Within DFT-r2SCAN, Zr4Au3Al9 (R32) is found to have a D_calc of 7.18 g cm⁻³, an energy above the convex hull of competing phases of 23 meV per atom, a cohesive energy Ec of 4.69 eV atom⁻¹ and a total DOS at the Fermi energy of 0.25 per eV per atom.

Within DFT-r2SCAN, AuCN (P6mm) is found to have a cell volume per atom of 17.4 A^3/atom.

Within DFT-r2SCAN, Cs3 Cu1 O5 Rh1 (C2/m) is found to have a highest magnetic moment on any atom of 1.25 μ_B, a magnetic polarization J of 0.00 T and a ferromagnetic stabilization energy relative to the lowest competing magnetic order of -1 meV per magnetic atom.

Measurements on ZnS (F-43m) find a band gap of 3.6 eV (β, 0 K). Within G0W0 with the Wannier-Mott model (from r²SCAN), zinc-blende ZnS (F-43m) (remark: with the Wannier-Mott model standing in for that equation) is found to have a theoretical Eg^opt (G0W0+BSE) of 3.68 eV.

Within DFT-r2SCAN, As2 Fe3 Li1 (P4mm) is found to have a cell volume per atom of 13.7 A^3/atom.

Within r²SCAN+U, F6 Sc1 Y1 (Fm-3m) is found to have a theoretical Eg^dir of 7.58 eV.

La1 Pt1 Sb1 (F-43m) was studied in r²SCAN+rVV10, where its ΔEf equals -1.27 eV atom⁻¹.

Within r²SCAN+rVV10, LiTaO2F2 (I-4m2) is found to have a magnetization M of 0.00 μB/atom.

CdIn2Se4 (I-42m) was studied in r²SCAN+rVV10, where its cell volume per atom equals 28.4 A^3/atom.

BaPtSc2O5 (P4/mbm) was studied in DFT-r2SCAN, where its theoretical bandgap energy equals 2.57 eV.

Experiment gives Se (P21/c) a volume of 30.13 Å³/atom (diffraction). Within r²SCAN+D3, Se (P-3m1) is found to have a cell volume per atom of 23.8 A^3/atom.

Er1 N2 Y1 (R-3m) was studied in r²SCAN+rVV10 (remark: 4f moments left out), where its magnetization M equals 0.00 μB/atom.

Bi1 Gd1 O2 Th1 (Cmcm) was studied in DFT-r2SCAN, where its ΔEf equals -2.92 eV atom⁻¹.

Ta4VB5 (Cmcm) was studied in DFT-PBE, where its ΔEf equals -0.81 eV atom⁻¹.

Within DFT-r2SCAN, Ba1 O6 Pb1 Tc2 (Pmc2_1) is found to have a theoretical Eg^dir of 1.52 eV.

Pd5Br2Cl8 (C2/m) was studied in r²SCAN+rVV10, where its frequency of the most intense infrared-active mode equals 318 cm⁻¹, its integrated intensity of the strongest infrared band equals 423 km/mol per formula unit, its total IR intensity per unit volume equals 2.37 km/mol per Å³, its fraction of the total IR intensity in the strongest line equals 51 % and its frequency of the highest optical mode at q = 0 neglecting LO–TO splitting equals 336 cm⁻¹.

Experimentally, O2 Si1 (P42/mnm) has an optical gap of 8.75 eV (single crystal, 290 K, optical absorption threshold). O2 Si1 (Ama2) (start: r²SCAN) was studied in G0W0@r²SCAN, where its minimum direct gap from r²SCAN-based G₀W₀ equals 9.68 eV and its lowest direct bandgap relative to the fundamental bandgap (one-shot GW from r2SCAN) equals 0.00 eV.

As measured, Al1 K1 O2 (Pbca) has a volume of 14.35 Å³/atom (diffraction). Within DFT-HSE06, Al1 K1 O2 (I-42d) is found to have a cell volume per atom of 14.5 A^3/atom.

Be1 Re2 Si3 (I4/mmm) was studied in DFT-r2SCAN, where its D_calc equals 10.49 g cm⁻³, its cohesive energy Ec equals 5.88 eV atom⁻¹ and its total DOS at the Fermi energy equals 0.067 per eV per atom.

Within DFT-HSE06, Li3InBr6 (C2/m) is found to have a theoretical bandgap energy of 3.61 eV.

Within DFT-HSE06, As2 Ca1 Cd2 (P-3m1) is found to have a theoretical bandgap energy of 0.95 eV.

Within r²SCAN+rVV10, C8 O2 Ta9 (R-3m) is found to have a D_calc of 13.66 g cm⁻³, an energy above the convex hull of competing phases of 90 meV per atom, a cohesive energy Ec of 8.48 eV atom⁻¹ and a total DOS at the Fermi energy of 0.23 per eV per atom.

Within DFT-r2SCAN, Lu7Ni2B4C7 (I4/mmm) is found to have a magnetization M of 0.00 μB/atom.

Within DFT-r2SCAN, Co1 Ir2 Si1 (Pnma) is found to have a cell volume per atom of 13.1 A^3/atom.

Cs3 Sn3 Sr1 Tl1 (Cc) was studied in DFT-r2SCAN, where its cell volume per atom equals 45.3 A^3/atom.

As measured, CuI (phase not stated) has a density of 5.67 g/cm³ (cubic crystals). Within r²SCAN+D3, beta-CuI (P6_3mc) is found to have a D_calc of 5.92 g cm⁻³ and an energy above the convex hull of competing phases of 11 meV per atom.

B1 Ni1 O3 (Pmma) was studied in r²SCAN+rVV10, where its D_calc equals 4.76 g cm⁻³, its energy above the convex hull of competing phases equals 121 meV per atom and its cohesive energy Ec equals 5.68 eV atom⁻¹.

Within DFT-r2SCAN, Al2 Be1 C2 (Pnma) is found to have a bulk elastic modulus of 175 GPa.

Within r²SCAN+rVV10, Ag1 Cl6 K2 Sb1 (Fm-3m) is found to have a D_calc of 2.98 g cm⁻³, an energy above the convex hull of competing phases of 62 meV per atom and a cohesive energy Ec of 3.03 eV atom⁻¹.

Within DFT-r2SCAN, FeNiSb2 (Pmma) is found to have a D_calc of 8.42 g cm⁻³, an energy above the convex hull of competing phases of 57 meV per atom, a cohesive energy Ec of 3.69 eV atom⁻¹ and a total DOS at the Fermi energy of 0.47 per eV per atom.

B1 Br2 H4 Y1 (Imm2) was studied in DD-r²SCANH with spin-orbit coupling, where its Eg^dir − Eg (DD-r2SCANH) equals 0.32 eV.

Within G0W0 with spin-orbit coupling, Br6 Rb2 Sc1 Tl1 (Fm-3m) is found to have a theoretical bandgap energy of 5.24 eV.